Calculated properties

Fe2Pt3Ni3 [P4mm], +2% uniaxial strain along [001], other dimensions held / PBE / density of states within about 0.2 eV of the Fermi energy: 0.885 states/eV per atom / spin polarisation in the vicinity of the Fermi level: -59.09 % / maximum site-projected spin moment: 3.061 μB
nickel oxide (NiO) [Fm-3m] / PBEsol (remark: not the ground state) / mean atomic volume: 8.7 Å³ per atom [measured: volume 9.11 Å³/atom (diffraction)]
half-Heusler ZrCoBi, -1% uniaxial strain along [001] / PBEsol / E(ε) − E(0): 1.452 meV atom⁻¹ / σ (uniaxial, tension positive): -2.392 GPa
CV2 [P-3m1] / PBEsol / mean atomic volume: 10.6 Å³ per atom [measured: CV2 (Pbcn): volume 10.99 Å³/atom (diffraction)]
BaSrZr2O6 [Imm2] / mBJ / conduction-band effective mass: 0.78 m0
CsAgFCl [P4/mmm] / PBEsol (remark: without LO-TO splitting) / highest optical phonon frequency at Γ: 325 cm-1
HfTi3 [P-6m2], on the lattice of HfZr3 / LDA / density of states within about 0.2 eV of the Fermi energy: 1.286 states/eV per atom / average Fermi velocity: 2.218 10⁵ m/s
Mo3S5Te, sheet, +2% biaxial strain in its plane / PBE (remark: doubtful) / ionization potential (IP): 5.17 eV
Sc3AlN4 [P4/mmm], +2.4% uniaxial strain along [110] / BLYP / mean atomic volume: 11.3 Å³ per atom
O3-NaRhO2 [R-3m], +1.5% biaxial strain in the (0001) plane / GW (G0W0 from PBEsol) / calculated smallest valence-to-conduction band gap at the same k-point: 2.593 eV [measured: unstrained NaRhO2 (R-3m): band gap 1.8 eV (298 K, UV-vis diffuse reflectance)]
γ-Si3N4 [Fd-3m] / PBE+D3(BJ) / energy per atom referenced to the P63/m structure: 80.59 meV atom⁻¹
Pb3ZrTi2O9 [Pmm2], -1% biaxial strain in the (001) plane / r2SCAN / calculated band gap: 2.47 eV
Al2GaN3 [P3m1] / r2SCAN (remark: without LO-TO splitting) / highest optical phonon frequency at Γ: 850 cm-1
NiIn4 [Ccce], +2% biaxial strain in the (001) plane, other dimensions held / PBE / average nearest-neighbour interatomic distance: 2.727 Å / shortest center-to-vertex distance in the In coordination polyhedron: 2.727 Å / first-shell In bond distance (max.): 3.193 Å
WVAs2Cl2 [P-6m2], at 4 GPa / PBE / density of states within about 0.2 eV of the Fermi energy: 0.588 states/eV per atom
LaYSc2O6 [P4/mmm] / MACE-MPA-0 (machine-learned potential) (remark: without LO-TO splitting) / highest optical phonon frequency at Γ: 796 cm-1